Computed values

Formula & Symmetry & Method & Calculated band gap [eV] & lab value \\
\hline
La3Mn2Sb3O14 & R-3m & r²SCAN+U & 1.59 & - \\
ordered GeTe0.25Se0.75 & Pmn2_1, #31 & DD-RSH-CAM with spin-orbit coupling & 0.64 & - \\
iron oxide (Fe15O16) & P1, #1 & r²SCAN+U & 1.00 & - \\
AgCd2AlTe4 & I-42m & G0W0 with spin-orbit coupling & 1.80 & - \\
beta-tellurium(IV) oxide & - & HSE06+D3 & 3.34 & optical gap 3.7 eV (optical absorption) \\
Al2Se3 & R-3m & r²SCAN+D4 & 0.80 & Al2Se3 (α): band gap 3.1 eV \\
barium cadmium oxide (BaCd2O3) & P-3m1, #164 & r²SCAN & 1.38 & - \\
Al2SiSe & I-42d, #122 & HSE & 1.78 & - \\